With PET-OMat-S (machine-learned potential), we obtain for Li2AgSb (Cmcm) an average volume per atom of 21 Å³ per atom. Measurements on Li2AgSb (F-43m) find a volume of 17.83 Å³/atom (diffraction).
With r²SCAN+D3(BJ), we obtain for Mo2 S8 V1 W1 (Pmm2) an average volume per atom of 18 Å³ per atom.
With DFT-PBE, we obtain for InGaScAlO6 (Cm) an average volume per atom of 12 Å³ per atom.
With MACE-MPA-0 (machine-learned potential), we obtain for Pb3 Se1 Te2 (I4/mmm) an average volume per atom of 34 Å³ per atom.
With MACE-MPA-0 (machine-learned potential), we obtain for GaB3P4 (P-43m) an average volume per atom of 13 Å³ per atom.
Calculations on zinc-blende CdS (F-43m) with DFT-PBE yield an average volume per atom of 26 Å³ per atom. As measured, it has a volume of 24.81 Å³/atom (diffraction).
With DFT-PBEsol, we obtain for Ni (Fm-3m) an average volume per atom of 10 Å³ per atom. Experimentally, it has a volume of 10.94 Å³/atom (diffraction).
Calculations on C4 Ge1 Pb6 Sn1 (C2) with DFT-PBEsol yield an average volume per atom of 24 Å³ per atom.
With MACE-MPA-0+D3(BJ) (machine-learned potential), we obtain for As1 Ga3 In3 P1 Sb4 (Cm) an average volume per atom of 29 Å³ per atom.
Calculations on Cd1 Cl8 Li5 Na1 (Immm) with DFT-PBE yield an average volume per atom of 20 Å³ per atom.
Calculations on AlGa3N4 (Pm-3m) with DFT-PBEsol yield an average volume per atom of 9 Å³ per atom.
With DFT-PBEsol, we obtain for Sn3GeTe2Se2 (Cm) an average volume per atom of 28 Å³ per atom.